Calculated properties

Calculations on Au3AsTe4 (space group I-42m) (biaxially strained by +1.5% in the (001) plane) with v2-sregTM yield a calculated VBM–CBM gap of 0.00 eV.
Calculations on Mo2Si3C5 (space group R3m) with vdW-DF3-opt1 yield a calculated VBM–CBM gap of 0.00 eV.
Measurements on TiTe2 (P-3m1) find a band gap of 0 eV (metallic, no gap). Calculations on titanium ditelluride (TiTe2) (space group I4/mmm) with rVV10 yield a calculated VBM–CBM gap of 0.00 eV.
With LAK, we obtain for Pb4Be2S3Se3 (space group C2/m) a calculated VBM–CBM gap of 1.03 eV.
With DFT-HSE06, we obtain for C5Si3 (space group Cm) a calculated VBM–CBM gap of 2.07 eV.
Calculations on TiTa2Nb5 (space group I4/mmm) with WC yield a calculated VBM–CBM gap of 0.00 eV.
Calculations on BaAuAgSn2 (space group F222) with DFT-HSE06 yield a calculated VBM–CBM gap of 0.00 eV.
With DD-RSH-CAM, we obtain for Hf2TiGeC4 (space group P3m1) (in the Hf2TiSiC4 lattice) a calculated VBM–CBM gap of 1.52 eV.
With DFT-HSE06, we obtain for Ta4ON (space group I-4m2) (in the Ta4CN lattice) a calculated VBM–CBM gap of 0.00 eV.
With DD-PBE0, we obtain for In2Si2O7 (space group C2/m) (-2% uniaxial strain along [001]) (remark: doubtful: the step to a band edge, which was taken from another method's bands, may not hold here) a calculated VBM–CBM gap of 6.18 eV.
With SCAN+rVV10, we obtain for L11-ordered AuCu a calculated VBM–CBM gap of 0.00 eV.
With vdW-DF, we obtain for ScW5 (space group Cmmm) a calculated VBM–CBM gap of 0.00 eV.
With HSE12, we obtain for CuGa7 (space group Fm-3m) a calculated VBM–CBM gap of 0.00 eV.
With r2SCANh, we obtain for ScCd3AlO6 (space group R3m) a calculated VBM–CBM gap of 1.89 eV.
With DFT-r2SCAN, we obtain for BiSbO4 (space group Cmc21) a calculated VBM–CBM gap of 2.93 eV.
With WC, we obtain for Y4CS2 (space group Cmmm) a calculated VBM–CBM gap of 0.00 eV.